Simulation summary

According to PBE, KAgSnF6 (F-43m) has a ν (Hill average) of 0.394, a longitudinal wave velocity of the polycrystalline aggregate of 3.576 km s⁻¹, a polycrystalline shear wave velocity of 1.498 km s⁻¹ and a Debye temperature ΘD from the average sound velocity of 187.5 K.
In experiments on unstrained BaTiO3 (P4mm), the Poisson's ratio is 0.3 (ceramic, poled, 5.55 g/cm3), the longitudinal speed of sound is 5470 m/s, or 5.47 km/s (298 K, poled ceramic, along poling axis, constant D (piezoelectrically stiffened)) and the transverse speed of sound is 3.16 km/s (ceramic, poled, 90° cut to poling axis). According to r2SCAN, BaTiO3 (Pm-3m) (in the PbTiO3 lattice) has a ν (Hill average) of 0.246, a longitudinal wave velocity of the polycrystalline aggregate of 8.066 km s⁻¹, a polycrystalline shear wave velocity of 4.679 km s⁻¹ and a Debye temperature ΘD from the average sound velocity of 673.0 K.
In experiments on Mg2Si (Fm-3m), the Poisson's ratio is 0.18 and the Debye temperature is 450 K. According to PBE, antifluorite Mg2Si has a ν (Hill average) of 0.173, a longitudinal wave velocity of the polycrystalline aggregate of 7.639 km s⁻¹, a polycrystalline shear wave velocity of 4.804 km s⁻¹ and a Debye temperature ΘD from the average sound velocity of 566.8 K.
At the PBEsol level, Al4As3P (P-43m) shows a ν (Hill average) of 0.269, a hardness (Vickers, empirical estimate) of 5.965 GPa, a longitudinal wave velocity of the polycrystalline aggregate of 6.130 km s⁻¹, a polycrystalline shear wave velocity of 3.445 km s⁻¹ and a Debye temperature ΘD from the average sound velocity of 403.2 K.
Measurements on Pt (Fm-3m) find a Poisson's ratio of 0.377 (293 K), a longitudinal speed of sound of 4.08 km/s (ultrasonic), a transverse speed of sound of 1.67 km/s (polycrystal, 293 K) and a Debye temperature of 220 K (fcc). At the vdW-DF2 level, face-centered cubic Pt shows a ν (Hill average) of 0.415, a longitudinal wave velocity of the polycrystalline aggregate of 3.165 km s⁻¹, a polycrystalline shear wave velocity of 1.208 km s⁻¹ and a Debye temperature ΘD from the average sound velocity of 157.5 K.
According to r2SCAN, spinel ZnIn2O4 has a ν (Hill average) of 0.320, a longitudinal wave velocity of the polycrystalline aggregate of 6.017 km s⁻¹, a polycrystalline shear wave velocity of 3.098 km s⁻¹ and a Debye temperature ΘD from the average sound velocity of 442.6 K.
At the PBEsol level, LiMgAuSn (F-43m) (in the LiMgPdSn lattice) shows a ν (Hill average) of 0.369.
When GaN (P63mc) is measured, the Poisson's ratio is 0.183 (298 K) and the transverse speed of sound is 4.444 km/s (single crystal, average of measured single-crystal elastic constants). When GaN (wurtzite, P63mc) is measured, the longitudinal speed of sound is 8 km/s and the Debye temperature is 600 K. According to LDA, NaCl-type GaN has a ν (Hill average) of 0.226, a longitudinal wave velocity of the polycrystalline aggregate of 7.852 km s⁻¹, a polycrystalline shear wave velocity of 4.670 km s⁻¹ and a Debye temperature ΘD from the average sound velocity of 732.4 K.
At the PBEsol level, cubic perovskite PbSnO3 shows a ν (Hill average) of 0.265, a longitudinal wave velocity of the polycrystalline aggregate of 5.429 km s⁻¹, a polycrystalline shear wave velocity of 3.068 km s⁻¹ and a Debye temperature ΘD from the average sound velocity of 423.0 K.
According to r2SCAN, B3 MgS has a ν (Hill average) of 0.343, a longitudinal wave velocity of the polycrystalline aggregate of 6.543 km s⁻¹, a polycrystalline shear wave velocity of 3.201 km s⁻¹ and a Debye temperature ΘD from the average sound velocity of 378.0 K.
Experiment gives ZnO (P63mc) a transverse speed of sound of 2.86 km/s (298 K) and a Debye temperature of 440 K (calorimetric, adiabatic calorimetry below 20 K). Experiment gives ZnO (hexagonal, P63mc) a Poisson's ratio of 0.358 (polycrystal, 293 K). Experiment gives ZnO (zincite, P63mc) a longitudinal speed of sound of 6.4 km/s. At the PBEsol+U level, ZnO (F-43m) shows a ν (Hill average) of 0.367, a longitudinal wave velocity of the polycrystalline aggregate of 5.968 km s⁻¹, a polycrystalline shear wave velocity of 2.738 km s⁻¹ and a Debye temperature ΘD from the average sound velocity of 401.8 K.
According to PBE, GaAlPBi (Pmm2) (remark: doubtful) has a ν (Hill average) of 0.264.
According to r2SCAN, K2SeBr6 (Fm-3m) has a ν (Hill average) of 0.281, a longitudinal wave velocity of the polycrystalline aggregate of 2.641 km s⁻¹, a polycrystalline shear wave velocity of 1.457 km s⁻¹ and a Debye temperature ΘD from the average sound velocity of 152.0 K.
Experimentally, RbCl (Fm-3m) has a Poisson's ratio of 0.29 (cubic, 293 K, polycrystalline average calculated from single-crystal elastic data), a longitudinal speed of sound of 3.07 km/s (rock salt, 298 K, Hill average from single-crystal stiffnesses, ultrasonic pulse), a transverse speed of sound of 1.658 km/s (isotropic speed) and a Debye temperature of 165 K (calorimetric, low-temperature limit). According to r²SCAN+D3(BJ), rock salt RbCl has a ν (Hill average) of 0.296, a longitudinal wave velocity of the polycrystalline aggregate of 3.250 km s⁻¹, a polycrystalline shear wave velocity of 1.750 km s⁻¹ and a Debye temperature ΘD from the average sound velocity of 177.6 K.
At the PBE level, AlIn3N4 (Pm-3m) shows a ν (Hill average) of 0.244, a longitudinal wave velocity of the polycrystalline aggregate of 6.599 km s⁻¹, a polycrystalline shear wave velocity of 3.838 km s⁻¹ and a Debye temperature ΘD from the average sound velocity of 552.4 K.
According to optB88-vdW, Pb4Se3S (Pm-3m) has a ν (Hill average) of 0.264, a longitudinal wave velocity of the polycrystalline aggregate of 3.397 km s⁻¹, a polycrystalline shear wave velocity of 1.923 km s⁻¹ and a Debye temperature ΘD from the average sound velocity of 205.3 K.
According to PBE, Ca2RuH6 (Fm-3m) has a ν (Hill average) of 0.210, a longitudinal wave velocity of the polycrystalline aggregate of 5.824 km s⁻¹, a polycrystalline shear wave velocity of 3.527 km s⁻¹ and a Debye temperature ΘD from the average sound velocity of 530.9 K.
According to PBE, Mg4SnSiO8 (F-43m) has a ν (Hill average) of 0.278, a longitudinal wave velocity of the polycrystalline aggregate of 7.847 km s⁻¹, a polycrystalline shear wave velocity of 4.350 km s⁻¹ and a Debye temperature ΘD from the average sound velocity of 654.5 K.
According to PBEsol, CsCdBr3 (Pm-3m) (on the lattice of CsPbBr3) has a ν (Hill average) of 0.199, a longitudinal wave velocity of the polycrystalline aggregate of 2.070 km s⁻¹, a polycrystalline shear wave velocity of 1.269 km s⁻¹ and a Debye temperature ΘD from the average sound velocity of 121.6 K.
According to WC, Ag3Zn (Pm-3m) has a ν (Hill average) of 0.364, a longitudinal wave velocity of the polycrystalline aggregate of 4.067 km s⁻¹, a polycrystalline shear wave velocity of 1.881 km s⁻¹ and a Debye temperature ΘD from the average sound velocity of 249.9 K.
In experiments on unstrained Nb3Si (A15, Pm-3n), the Debye temperature is 310 K. At the r2SCAN level, Nb3Si (Pm-3n) (in the Mo3Si lattice) shows a ν (Hill average) of 0.305, a longitudinal wave velocity of the polycrystalline aggregate of 7.533 km s⁻¹, a polycrystalline shear wave velocity of 3.994 km s⁻¹ and a Debye temperature ΘD from the average sound velocity of 544.0 K.
Measurements on Sn (Fd-3m) find a Debye temperature of 210 K (gray). Measurements on Sn (I41/amd) find a Vickers hardness of 0.0696 GPa (polycrystal, load 0.49 N, Vickers microhardness), a longitudinal speed of sound of 3.32 km/s (293 K, isotropic solid) and a transverse speed of sound of 1.67 km/s (polycrystal, 295 K). Measurements on Sn (tetragonal, I41/amd) find a Poisson's ratio of 0.33 (298 K). According to PBE, α-Sn has a ν (Hill average) of 0.259, a hardness (Vickers, empirical estimate) of 3.223 GPa, a longitudinal wave velocity of the polycrystalline aggregate of 3.522 km s⁻¹, a polycrystalline shear wave velocity of 2.010 km s⁻¹ and a Debye temperature ΘD from the average sound velocity of 199.0 K.
According to PBEsol, Mg4HfSiO8 (F-43m) has a ν (Hill average) of 0.303, a longitudinal wave velocity of the polycrystalline aggregate of 7.170 km s⁻¹, a polycrystalline shear wave velocity of 3.813 km s⁻¹ and a Debye temperature ΘD from the average sound velocity of 579.2 K.
In experiments on Si (Fd-3m), the Poisson's ratio is 0.22 (diamond, single crystal), the Knoop hardness is 1150 kgf/mm², or 11.28 GPa (diamond, 300 K), the longitudinal speed of sound is 8.433 km/s (diamond structure), the transverse speed of sound is 5.84 km/s and the Debye temperature is 645 K (diamond, 300 K). According to PBE, c-Si has a ν (Hill average) of 0.204, a hardness (Vickers, empirical estimate) of 9.706 GPa, a longitudinal wave velocity of the polycrystalline aggregate of 8.702 km s⁻¹, a polycrystalline shear wave velocity of 5.306 km s⁻¹ and a Debye temperature ΘD from the average sound velocity of 638.2 K.